Computed values

HSEsol predicts that ZnO in #87 has a calculated band gap of 2.67 eV. In experiments on ZnO (P63mc), the band gap is 3.3 eV (298 K).
hybrid DFT (HSE06) predicts that the (100) surface of BaSrSi in Pnma (8.4 Å film) has a calculated band gap of 0.40 eV.
BLYP gives the (112̄0) surface plane of Ta₂BaO₆ in #162 (5.3 Å thick layer) a calculated band gap of 4.30 eV. As measured, bulk Ta2BaO6 (orthorhombic) has a band gap of 4.1 eV.
hybrid DFT (HSE06) predicts that AgCs₂As in #63 has a calculated band gap of 1.68 eV.
r2SCAN+D4 gives the (010) surface of Ba4SbS2 in Cmcm (14.6 Å film) a calculated band gap of 0.00 eV.
hybrid DFT (HSE06) gives In₂CaTe₂S₂ in #5 a calculated band gap of 2.45 eV.
DFT (PBEsol) gives a (001) film of RbNaMgO2 (about 9 Å thick (on the ordered crystal's own axes), with K for the outermost Rb) a calculated band gap of 1.85 eV.
DFT (r2SCAN) gives the (101̄0) surface plane of AlGa₂Pd₄Ca in #166 (3.7 Å thick layer) a calculated band gap of 0.00 eV.
DD-r2SCANH predicts that Ag₂SrTe₂ in #139 has a calculated band gap of 1.38 eV.
GLLB-SC gives SnZnTl₂S₄ in #5 a calculated band gap of 3.33 eV.
hybrid DFT (HSE06) gives TiSr₆O₈ in #225 a calculated band gap of 4.70 eV.
DFT (r2SCAN) gives TcRb₂Cl₂I₄ in #12 a calculated band gap of 0.00 eV.
HSE12s predicts that the (11-20) surface of SrGaSi in P-6m2 (10.4 Å film) has a calculated band gap of 0.00 eV.
r2SCAN+D3(BJ) gives Re₂SSe₃ in #2 a calculated band gap of 1.19 eV.
DFT (r2SCAN) predicts that the (112̄0) surface plane of NaKGe₂As₂ in #156 (3.8 Å thick layer) has a calculated band gap of 1.03 eV.
hybrid DFT (HSE06) gives Hf3VN in Cmcm a calculated band gap of 0.00 eV.
HSEsol gives the (100) surface plane of GaZn₂PN₄ in #82 (6.7 Å thick layer) (remark: doubtful: the cell's symmetry or starting geometry may have kept it from a lower structure) a calculated band gap of 1.20 eV.
hybrid DFT (HSE06) gives the (110) surface plane of ZnCu₅Mg₄ in #123 (8.7 Å thick layer) a calculated band gap of 0.00 eV.
hybrid DFT (HSE06) gives CoHfGe₂ in #129 a calculated band gap of 0.00 eV.
TASK predicts that the (100) surface plane of Fe₂NpGe₂ in #139 (4.0 Å thick layer) (remark: doubtful) has a calculated band gap of 0.00 eV.
GW (G0W0 from PBEsol) gives a 2D sheet of Mo₂SeS₃ in #6 (3-layer) a calculated band gap of 1.39 eV. Experimentally, Mo2SeS3 (alloy, P63/mmc) has an optical gap of 1.79 eV (1 layer, photoluminescence).
r2SCAN+SOC gives the (10-10) surface of LaYP2 in R-3m (10.6 Å film) a calculated band gap of 0.17 eV.
hybrid DFT (HSE06) predicts that Ir₁₀MoV in #44 has a calculated band gap of 0.00 eV.
hybrid DFT (HSE06) predicts that the (110) surface plane of AlPtRuTi in #99 (8.9 Å thick layer) has a calculated band gap of 0.00 eV.
HISS gives SnNbCa in #139 a calculated band gap of 0.00 eV.
DFT (PBEsol) predicts that Au₄Cr in #87 has a calculated band gap of 0.00 eV.
MGGAC predicts that the (001) surface of SrIrO4 in C2/c (10.2 Å film) has a calculated band gap of 0.24 eV.
AM05 predicts that Cd₂ZnPbSSe₃ in #6 has a calculated band gap of 1.24 eV.
hybrid DFT (HSE06) predicts that Ba2AgAuAs2 in P-6m2 has a calculated band gap of 0.00 eV.
hybrid DFT (HSE06) predicts that Nb5Mo4Cu in P4/mmm has a calculated band gap of 0.00 eV.
hybrid DFT (HSE06) gives the (100) surface plane of AlSc₂Y₂N₅ in #12 (14.1 Å thick layer) a calculated band gap of 0.34 eV.
DFT (PBEsol) gives cubic HgF₂ a calculated band gap of 0.80 eV.